DFT results

| compound | space group | case | theory | remark | result | expt. |
|---|---|---|---|---|---|---|
| A-type Y2O3 | P-3m1 | +1% biaxial strain in the (0001) plane | GGA-PBE | - | cell parameter a 3.705 Å; length of lattice vector c 5.834 Å; density ρ 5.408 g/cm3; average nearest-neighbor distance 2.294 Å; minimum distance from Y to its nearest neighbors 2.220 Å; maximum first-shell bond length around yttrium 2.590 Å | unstrained Y2O3 (cubic, Ia-3): density 5 g/cm³ |
| indium gallium aluminum phosphide InGaAlP₃ | Cm, monoclinic | +1.5% biaxial strain in the (100) plane, other dimensions held | HSE06@PBE | - | calculated direct band gap 2.036 eV | - |
| ordered Si₀.₅Ge₀.₅ | P6₃/mmc, hexagonal | - | optB88-vdW | - | ⟨v_F⟩ 11.56 10⁵ m/s; ΔE relative to Cm 385.4 meV per atom | - |
| ordered Sn₀.₇₅Si₀.₂₅Te₂ | P3̄m1, trigonal | - | HSE06 hybrid DFT | - | calculated E_g 0.0 eV | - |
| tungsten molybdenum nitride WMo₂N₃ | P3̄m1, trigonal | - | PET-OMat-S (machine-learned potential) | - | volume 10 A^3/atom | - |
| Cs2LiLaCl6 | P4/mmm | - | PET-MAD-S 1.6 (machine-learned potential) | - | lowest zone-center optical phonon frequency (negative if imaginary) -167.3 1/cm | - |
| ordered In₀.₅Ga₀.₅AlO₃ | Cm, monoclinic | -0.5% uniaxial strain along [100] | GGA-PBE | - | volume 12 A^3/atom | - |
| intermetallic YGa₆ | Pm3̄m, cubic | - | rSCAN | - | volume 29 A^3/atom | YGa6 (P4/nbm): volume 19.07 Å³/atom (diffraction) |
| ordered Hf₀.₇₅Zr₀.₂₅N | Pm3̄m, cubic | - | GGA-PBE | - | cell parameter a 4.550 Å; density ρ 12.04 g/cm3; average nearest-neighbor distance 2.275 Å | - |
| intermetallic YGa₂ | P6/mmm, hexagonal | - | PW91 | - | volume 21 A^3/atom | volume 21.05 Å³/atom (diffraction) |
| tantalum tungsten nitride TaWN₂ | Cm, monoclinic | - | r2SCAN meta-GGA | - | cell parameter a 16.89 Å; lattice constant b 3.110 Å; length of lattice vector c 5.601 Å; density ρ 13.30 g/cm3; average nearest-neighbor distance 2.014 Å; conventional unit-cell parameter β 90.49 degrees | - |
| magnesium cobalt oxide MgCo₃O₄ | P2/m, monoclinic | -1.2% uniaxial strain along [010] | PET-OMat-S (machine-learned potential) | doubtful | volume 10 A^3/atom | - |
| chromium selenide CrSe₂ | - | ultrathin sheet, +1% uniaxial strain in its plane, at right angles to a shortest lattice vector | DFT-LDA | - | electronic DOS in a window of about ±0.2 eV centered on the Fermi energy 0.876 states/eV per atom; spin polarization near the Fermi level 88.80 %; highest spin moment of any atom 2.272 μB; elastic strain energy 0.482 meV per atom; uniaxial stress as force per unit width (positive for tension) 0.561 N/m | - |
| molybdenum manganese silicide Mo₂MnSi | Fm3̄m, cubic | - | MACE-MPA-0 (machine-learned potential) | not the ground state | lowest zone-center optical phonon frequency (negative if imaginary) -60.84 1/cm | - |
| ordered Ga₀.₂₅Al₀.₇₅N | P3m1, trigonal | -1.6% uniaxial strain along [0001] | GW (G₀W₀@PBE) | doubtful: the step to a band edge, which was taken from another method's bands, may not hold here | calculated E_g 5.0 eV | Ga0.25Al0.75N (alloy, P63mc): band gap 5.2 eV (film, doped, 295 K, photoluminescence) |
| O₅SbTa | Pm, monoclinic | - | SevenNet-l3i5 (machine-learned potential) | doubtful | volume 14 A^3/atom | - |